Simulation summary

Compound; Space group; Case; Method; Volume [Å³/atom]; expt.
Ru₂ZnB₂; P4/mbm, tetragonal; -; MACE-MPA-0 (machine-learned potential); 10; -
D019 WCo3; P63/mmc; -1% biaxial strain in the (0001) plane; r²SCAN; 11; unstrained WCo3 (P63/mmc): volume 11.69 Å³/atom (diffraction)
InSCl; P3m1, trigonal; -; r2SCAN+D3(BJ); 28; -
Ga₂CuLiS₄; I4̄, tetragonal; -; r²SCAN; 19; -
Mg6CdZn; I4/mmm; -; BLYP; 22; -
Mo₃RuNb₄; P4/mmm, tetragonal; -; PBEsol; 16; -
ordered Zr₀.₅Ti₀.₅O₂; C2, monoclinic; -; PBEsol; 13; -
GaAlCdSe₂Te₂; C2, monoclinic; -; OFR2; 29; -
HP1-SiS2; P21/c; +2.4% uniaxial strain along [010]; PET-OMat-S+D3(BJ) (machine-learned potential); 22; unstrained SiS2 (I-42d): volume 21.34 Å³/atom (diffraction)
ScSbO₄; C2/m, monoclinic; -; r²SCAN; 14; -
HfCaK₂S₄; P2/m, monoclinic; -; BEEF-vdW; 25; -
KC₂N₂Br; C2/m, monoclinic; -; PET-MAD-S 1.6 (machine-learned potential); 24; -
NiPt₂W; I4̄m2, tetragonal; -; r²SCAN; 14; -
NaPSe3; C2/m; -; HSE06; 28; -
SrCaCuGa; R3m; -; PBEsol; 29; -
Al₃CuNiIr; P4mm, tetragonal; -; LDA; 12; -